| crystal | symmetry | theory | mean atomic volume [A^3/atom] | expt. |
|---|---|---|---|---|
| Hg3Te2I2 | I213 | r2SCAN+D3 | 36 | Hg3Te2I2 (C2/c): volume = 34.77 Å³/atom (diffraction) |
| Ni10O11 | C2/m, monoclinic | r2SCAN+U | 10 | - |
| MnF3 | P2_1/c, monoclinic | r2SCAN+U | 13 | MnF3 (C2/c): volume = 12.55 Å³/atom (diffraction) |
| NbTa2B6 | P6/mmm, hexagonal | GGA-PBE | 9 | - |
| ScTa4C3F | P-3m1 | r²SCAN | 13 | - |
| Fe5O8 | P-1, triclinic | r2SCAN+U | 10 | - |
| AgIrEuH6 | F-43m, cubic | r²SCAN | 10 | - |
| AgTlSe | Pnma, orthorhombic | GGA-PBE | 25 | volume = 25.11 Å³/atom (diffraction) |